Calculations on K3GdF6 (space group P21/c, No. 14) with r²SCAN yield a lattice parameter a of 6.335 Å, a b lattice parameter of 6.612 Å, a unit-cell edge length c of 10.871 Å and a lattice angle β of 124.03 °. In the lab, it shows a = 6.376, b = 6.592 Å (single crystal, single-crystal X-ray diffraction, on the paper's own axes).
With revTPSS, we obtain for cubic Laves phase HoIr2 a lattice parameter a of 7.471 Å. As measured, HoIr2 (Fd-3m) has a = 7.503 Å (diffraction).
With BEEF-vdW, we obtain for antifluorite Be2B an effective isotropic shear modulus μ of 110 GPa, a polycrystalline Young's modulus E of 265 GPa, an isotropic transverse contraction ratio of 0.209, an elastic constant C11 of 270 GPa, an elastic constant C12 of 92.8 GPa and an elastic constant C13 of 92.8 GPa. As measured, it has a shear modulus of 123 GPa (ceramic, ultrasonic velocity).
With HSE06+D3, we obtain for rock-salt HfC (space group Fm-3m, No. 225) an effective isotropic shear modulus μ of 215 GPa, a polycrystalline Young's modulus E of 506 GPa, an isotropic transverse contraction ratio of 0.176, an elastic constant C11 of 581 GPa, an elastic constant C12 of 101 GPa and an elastic constant C13 of 101 GPa. Experiment gives it a shear modulus of 193 GPa (B1 NaCl), a Young's modulus of 400 GPa (293 K), a Poisson's ratio of 0.166 (NaCl type, 298 K, sample density 11.94 g/cm3, not fully dense), a C11 of 500 GPa (B1 NaCl, 298 K) and a C12 of 114 GPa (B1 NaCl, 298 K).